{"compound": "Al2 C1 Ge1 Mg1", "space_group": "P3m1", "system": "under uniaxial strain of +2.4% in the [0001] direction, other dimensions fixed", "method": "SCAN", "density of states within about 0.2 eV of the Fermi energy [states/eV per atom]": 0.155}
{"compound": "SrRuO3 (monostrontium ruthenate)", "space_group": "I4/mcm", "system": "-0.8% (100) biaxial strain", "method": "PBEsol", "density of states within about 0.2 eV of the Fermi energy [states/eV per atom]": 0.534, "spin polarisation of the electronic states near the Fermi level [%]": -21.96, "largest local spin magnetic moment μ_spin [μB]": 1.183, "experiment": "SrRuO3 (Pnma): ordered moment 1.4 μB (for Ru, at a low temperature, by neutron diffraction, on a powder)"}
{"compound": "CoPtNi", "space_group": "Imm2", "system": "-0.75% uniaxial strain along [100]", "method": "vdW-DF-cx", "density of states within about 0.2 eV of the Fermi energy [states/eV per atom]": 0.945, "mean Fermi speed [10⁵ m/s]": 3.261, "spin polarisation of the electronic states near the Fermi level [%]": -59.98, "largest local spin magnetic moment μ_spin [μB]": 1.792}
{"compound": "Co1 Cu1", "space_group": "Pmm2", "system": "+1.5% (001) biaxial strain", "method": "PBEsol", "density of states within about 0.2 eV of the Fermi energy [states/eV per atom]": 1.093, "spin polarisation of the electronic states near the Fermi level [%]": -68.42, "largest local spin magnetic moment μ_spin [μB]": 1.624, "direction-averaged in-plane stress σip (positive for tension) [GPa]": 4.985}
{"compound": "Hf2 N4 Ti1 V1", "space_group": "P4mm", "system": "-1.2% [100] uniaxial strain", "method": "r²SCAN", "density of states within about 0.2 eV of the Fermi energy [states/eV per atom]": 0.488, "energy difference ΔE with respect to the unstrained lattice [meV/atom]": 2.244, "longitudinal stress in uniaxial tension (+) or compression (−) [GPa]": -5.427}
{"compound": "ordered Hf0.5Ti0.5NbN2", "space_group": "P2/m", "system": "-1.5% (001) biaxial strain", "method": "r²SCAN", "density of states within about 0.2 eV of the Fermi energy [states/eV per atom]": 0.390, "energy difference ΔE with respect to the unstrained lattice [meV/atom]": 7.501, "direction-averaged in-plane stress σip (positive for tension) [GPa]": -7.503}
{"compound": "KIn2CAs", "space_group": "P4mm", "method": "PBE", "remark": "doubtful", "density of states within about 0.2 eV of the Fermi energy [states/eV per atom]": 0.186}
{"compound": "Pb2 Pd1", "space_group": "I4/mmm", "method": "rev-vdW-DF2", "density of states within about 0.2 eV of the Fermi energy [states/eV per atom]": 0.601, "mean Fermi speed [10⁵ m/s]": 7.491}
{"compound": "4H-metallic silver", "space_group": "P6_3/mmc", "system": "strained +3% in shear between [0001] and [11-20]", "method": "PBE", "remark": "doubtful: the differences between the cells may be largely numerical noise or rounding", "density of states within about 0.2 eV of the Fermi energy [states/eV per atom]": 0.281}
{"compound": "In1 Se4 V1", "space_group": "Cmmm", "system": "at a pressure of 5 GPa", "method": "r²SCAN", "density of states within about 0.2 eV of the Fermi energy [states/eV per atom]": 0.504, "spin polarisation of the electronic states near the Fermi level [%]": 28.25, "largest local spin magnetic moment μ_spin [μB]": 1.207}
{"compound": "TaOTe", "space_group": "Cmmm", "method": "PBE", "density of states within about 0.2 eV of the Fermi energy [states/eV per atom]": 0.623}
{"compound": "Nb1 Ru2 Ti1", "space_group": "P4/mmm", "method": "PBEsol", "density of states within about 0.2 eV of the Fermi energy [states/eV per atom]": 0.753, "mean Fermi speed [10⁵ m/s]": 3.534, "arithmetic mean of the Voigt and Reuss shear moduli [GPa]": 92.43, "polycrystalline Young's modulus (Hill) [GPa]": 246.4, "c11 [GPa]": 385.3, "c12 [GPa]": 159.8}